| formula | symmetry | system | method | remark | volume per atom [Å^3/atom] | measured |
|---|---|---|---|---|---|---|
| cubic perovskite BaMoO3 | Pm-3m | -1% uniaxial strain along [001] | PET-OMat-S (machine-learned potential) | - | 14.1 | - |
| hexagonal Zn₃RhPt₂Zr₃ | P-62m, #189 | - | r²SCAN | - | 17.1 | - |
| hexagonal Mn₂CSb | P6₃/mmc, #194 | - | r²SCAN | - | 13.7 | - |
| triclinic SnGaPt₁₀ | P-1, #2 | - | HSEsol | - | 15.1 | - |
| MgLu2N | P63/mmc | - | PBEsol | - | 19.6 | - |
| tetragonal ordered Ta₄Al₀.₅Ga₀.₅Ge | P422, #89 | +2.4% biaxial strain in the (001) plane | r²SCAN | - | 17.3 | - |
| triclinic ZnCdMgTe₃ | P1, #1 | - | r²SCAN | - | 32.4 | - |
| alpha-SrSiO₃ | C2/c, #15 | -1.6% biaxial strain in the (100) plane | rigid-ion Morse (force field) | - | 15.1 | unstrained SrSiO3 (C2/c): volume = 14.92 Å³/atom (293 K, diffraction) |
| tetragonal ordered Sc₀.₅In₀.₅N | P-4m2, #115 | - | r²SCAN | - | 15.1 | - |
| monoclinic Cu₃Ga₂YO₆ | C2/m, #12 | - | HSE06 | - | 12.3 | - |
| trigonal Ba₂SH₂ | P-3m1, #164 | - | LDA | - | 24.3 | - |
| monoclinic In₃Ag₃Te₅Se | Cm, #8 | - | PET-OMAD-S (machine-learned potential) | - | 25.4 | - |
| trigonal ordered In₀.₅Ga₀.₅As₀.₇₅Sb₀.₂₅ | P3m1, #156 | +1% biaxial strain in the (0001) plane | PBEsol | - | 27.3 | - |
| rhombohedral In₂Sc₂YN₅ | R-3m, #166 | -2.25% biaxial strain in the (0001) plane | r²SCAN | - | 12.2 | - |
| YGaCu2Te4 | P2/m | - | r²SCAN | - | 27.3 | - |
| monoclinic ZrY₂N₃ | C2/m, #12 | - | HSE06 | - | 13.4 | - |
| tetragonal SiS₂ | - | +1.5% uniaxial strain along [110] | PBEsol | - | 21.9 | unstrained SiS2 (I-42d): volume = 21.34 Å³/atom (diffraction) |
| cubic NbAlBa₂O₆ | Fm-3m, #225 | - | r²SCAN | - | 12.7 | - |
| orthorhombic Ni₂ZnCa₂ | Immm, #71 | +0.8% biaxial strain in the (100) plane | OFR2 | - | 18.7 | - |
| Bi3SbS4F4 | Pm | - | HSE06+D3(BJ) | - | 18.0 | - |
| monoclinic PbSi₃C₆ | Cm, #8 | at 10 GPa | HSE06 | - | 10.1 | - |
| monoclinic MoP₂ | C2/m, #12 | at 3 GPa | HSE06 | - | 14.1 | - |
| trigonal Li₃Ca₂ | P-3m1, #164 | - | WC | - | 29.1 | - |
| monoclinic ordered Ba₂Sn₀.₅Si₀.₅Se₄ | Pm, #6 | - | r²SCAN | - | 32.3 | - |
| Ti2WRu | Fm-3m | - | HSE06 | - | 14.9 | - |
| MoSi2-type AlAu₂ | - | +1% biaxial strain in the (110) plane | HSE06 | - | 16.5 | - |
| YCuSe2 | R-3m | - | rev-vdW-DF2 | - | 29.0 | - |
| MgRh5 | P-62m | -1% biaxial strain in the (0001) plane | r²SCAN+D3(BJ) | - | 13.7 | - |
| GaAl2N3 | Imm2 | - | PBEsol | - | 10.8 | - |
| orthorhombic ordered In₀.₂₅Ga₀.₇₅P₀.₂₅Sb₀.₅As₀.₂₅ | Pmm2, #25 | -2% uniaxial strain along [001] | r²SCAN | - | 26.3 | - |
| orthorhombic GaCl | Cmcm, #63 | +0.8% uniaxial strain along [001] | HSE06+D3(BJ) | doubtful: it relaxed to a cell whose proportions differ from the given one's by over 8% | 25.2 | - |
| tetragonal ZnSe | P4₂/mnm, #136 | - | LDA | - | 23.0 | ZnSe (F-43m): volume = 22.76 Å³/atom (diffraction) |